Simulation summary

Ta3MoW4 (Cmmm) by HISS+SOC → theoretical VBM–CBM gap 0.00 eV
cubic MnV$_{2}$O$_{4}$ by r2SCAN+rVV10 (remark: not the ground state) → N(E) within ~0.4 eV of E$_{F}$ 0.567 states/eV per atom, spin polarization around the Fermi energy 98.96 %, maximum spin magnetic moment on a single atom 4.137 Bohr magnetons [expt.: ordered moment = 4.2 μB (for Mn, roughly, at 5 K, by neutron diffraction, on a powder)]
palmierite-type Sr$_{3}$V$_{2}$O$_{8}$ by PBEsol → atomic volume 13.8 Å3/atom [expt.: volume = 14.10 Å³/atom (diffraction)]
AgScS$_{2}$ (P3m1, No. 156) by PBEsol → bulk elastic modulus 80 GPa
BaEu$_{4}$La (P4/mmm, No. 123) by r2SCAN → N(E) within ~0.2 eV of E$_{F}$ 1.394 states/eV per atom, spin polarization around the Fermi energy 34.61 %, maximum spin magnetic moment on a single atom 7.489 Bohr magnetons
HfRuCoGa (F-43m) by PBEsol (remark: without LO-TO splitting) → top zone-centre optical mode 225 cm^-1
Ta$_{2}$O$_{5}$ (C2/m, No. 12), +2% biaxial strain in the (100) plane by r2SCAN → total energy per atom referenced to zero strain 6.531 meV atom⁻¹, ⟨σ$_{∥}$⟩ (tension positive) 2.951 GPa
CdHg$_{6}$Te$_{7}$ (R3m, No. 160) by r2SCAN → heat of formation -0.25 eV/atom